HfZr2SnO8 (Amm2, no. 38); DFT (PBEsol); formation energy -3.08 eV per atom
cristobalite-type BPO4 (I-4); DFT-LDA; volume 9.8 Å³ per atom; vs expt.: volume = 10.38 Å³/atom (diffraction)
InAl (R-3m), at 4 GPa; DFT (PBEsol); density of states within about 0.2 eV of the Fermi level 0.418 states/eV per atom; mean Fermi velocity 13.93 10⁵ m/s
4H-Ge; DFT (PBEsol); volume 22.8 Å³ per atom; vs expt.: Ge (Fd-3m): volume = 22.63 Å³/atom (diffraction)
cattierite (CoS2), AFM, alternating (001) planes; DFT (PBEsol); volume 13.0 Å³ per atom; vs expt.: CoS2 (Pa-3): volume = 14.16 Å³/atom (295 K, diffraction)
CuInOS (R3m, no. 160); DFT (PBEsol); volume 14.6 Å³ per atom
Al4SnO8 (C2/m, no. 12), +1.5% equibiaxial strain in (001); DFT (PBEsol); lattice constant a 11.85 Å; lattice constant b 3.053 Å; lattice constant c 9.338 Å; density 4.176 g/cm³; mean distance to the nearest neighbour 1.835 Å; shortest distance from Al to its first shell of neighbours 1.773 Å
TaV5C4Si2 (P-3m1); PET-OMat-S (machine-learned potential); bulk modulus 218 GPa